Q: What does PET-MAD-S 1.6 (machine-learned potential) give for CdHgZnTe3 (P3m1)?
A: The lowest optical phonon at the zone centre (negative if imaginary) is 25.40 cm⁻¹.

Task: estimate the PET-OMat-S (machine-learned potential) result for Ga6PNAs4 (Pmm2, No. 25) (remark: without LO-TO splitting).
Answer: highest zone-center phonon frequency 535 cm⁻¹

Q: What does LDA give for Mn2As (P4/nmm, No. 129) (+1.2% uniaxial strain parallel to [110])?
A: The density of states within about 0.2 eV of the Fermi level is 0.535 states/eV per atom, the spin polarisation near the Fermi level is -48.62 % and the largest spin moment on one atom is 3.136 μB.
Experiment gives unstrained Mn2As (P4/nmm) an ordered moment of 3.7 μB (for Mn, site I, neutron diffraction).

Task: estimate the PET-OMAD-S+D3(BJ) (machine-learned potential) result for Mg6ZnO7 (R-3m, No. 166) (+1% biaxial strain parallel to (11-20), zero out-of-plane strain).
Answer: energy relative to the unstrained cell 2.486 meV/atom and mean in-plane stress, positive in tension 4.266 GPa

Task: estimate the PBEsol result for Pt4Pd (C2/m) (-0.5% biaxial strain in the (001) plane).
Answer: lattice constant a 9.124 Å, lattice constant b 2.750 Å, lattice constant c 6.784 Å, density 19.81 g/cm³, mean distance to the nearest neighbour 2.741 Å and shortest distance from Pt to its first shell of neighbours 2.741 Å

Q: What does PBE+D3(BJ) give for In2GaAlO6 (Cm)?
A: The mean electron effective mass is 0.22 electron masses.

Q: What does MACE-MPA-0 (machine-learned potential) give for Ga4P3Sb (Amm2) (on the lattice of Ga4P3As) (remark: without LO-TO splitting)?
A: The highest zone-center phonon frequency is 365 cm⁻¹.

Q: What does PBE give for MgCdZn2O4 (Pm, No. 6) (-0.8% (001) biaxial strain)?
A: The hole mass (harmonic mean over directions) is 0.532 m_e, the energy relative to the unstrained cell is 0.867 meV/atom and the mean in-plane stress, positive in tension is -1.180 GPa.

Q: What does MACE-MPA-0 (machine-learned potential) give for La2ScNb (Pmm2, No. 25) (remark: doubtful: it relaxed to a cell whose proportions differ from the given one's by over 8%)?
A: The volume is 26.9 Å³ per atom.

Task: estimate the PET-MAD-S 1.6+D3(BJ) (machine-learned potential) result for Cd4Pb2S5Te (P3m1, No. 156) (remark: without LO-TO splitting).
Answer: highest zone-center phonon frequency 290 cm⁻¹

Task: estimate the MACE-MPA-0 (machine-learned potential) result for Ni2GeSi (Pmm2) (remark: doubtful; without LO-TO splitting).
Answer: highest zone-center phonon frequency 343 cm⁻¹

Q: What does HSE06@PBE give for HfSi5N8 (R-3m) (on the lattice of GeSi5N8)?
A: The calculated band gap is 3.20 eV.

Q: What does PBEsol give for Sc2InGaSe6 (R3, No. 146) (+2% (0001) biaxial strain)?
A: The strain normal to the (0001) plane is -2.063 %.

Q: What does PBEsol give for RuCoNiAl6 (P-3m1, No. 164) (P-3m1 configuration, 33% heteroatomic pairs)?
A: The volume is 15.3 Å³ per atom.

Q: What does r²SCAN give for PbAl2SnO6 (P4/mmm, No. 123)?
A: The density of states within about 0.2 eV of the Fermi level is 0.117 states/eV per atom.

Task: estimate the HSE06@PBE result for InGa3S4 (P3m1).
Answer: calculated smallest direct gap 2.180 eV

Task: estimate the BLYP result for wurtzite HgTe (P63mc, No. 186) (in the CdTe lattice).
Answer: shear modulus (Hill average) 10.95 GPa, Young's modulus (Hill average) 29.81 GPa, elastic constant C33 64.45 GPa, elastic constant C44 9.98 GPa, transverse speed of sound in a polycrystal 1.249 km/s and elastic Debye temperature 123.7 K
In the lab, unstrained HgTe (F-43m) shows a shear modulus of 14.7 GPa, a Young's modulus of 39.4 GPa (290 K, Hill average from single-crystal stiffnesses) and a Debye temperature of 138 K.

Q: What does LAK give for LiBeSb (P63mc)?
A: The volume is 17.5 Å³ per atom.
As measured, it has a volume of 16.78 Å³/atom (diffraction).

Task: estimate the LDA result for wurtzite BP.
Answer: static dielectric constant 9.3
As measured, BP (F-43m) has a static permittivity of 11.

Q: What does LDA give for La3Sc (Imm2, No. 44) (+2.4% strain along the [010] axis, no transverse cell relaxation) (remark: doubtful: the average over energy may be far from the value at the Fermi level itself, and can even change the other way)?
A: The density of states within about 0.2 eV of the Fermi level is 1.859 states/eV per atom.

Task: estimate the rev-vdW-DF2 result for hexagonal GeSb4Te7.
Answer: volume 31.6 Å³ per atom

Q: What does PBE give for Ti2Mn6B5 (R-3m, No. 166)?
A: The net magnetic moment is 0.00 μB per atom.

Task: estimate the PBE result for Mn6Co2CN (P4/mmm, No. 123).
Answer: density 6.992 g/cm³, mean distance to the nearest neighbour 2.071 Å, lattice constant a 3.834 Å, lattice constant c 7.650 Å and mean distance from the Co site to its 12 nearest neighbours 2.709 Å

Task: estimate the PBE+D3 result for K2ZnH2Br2 (P4/mmm, No. 123).
Answer: hole mass (harmonic mean over directions) 0.746 m_e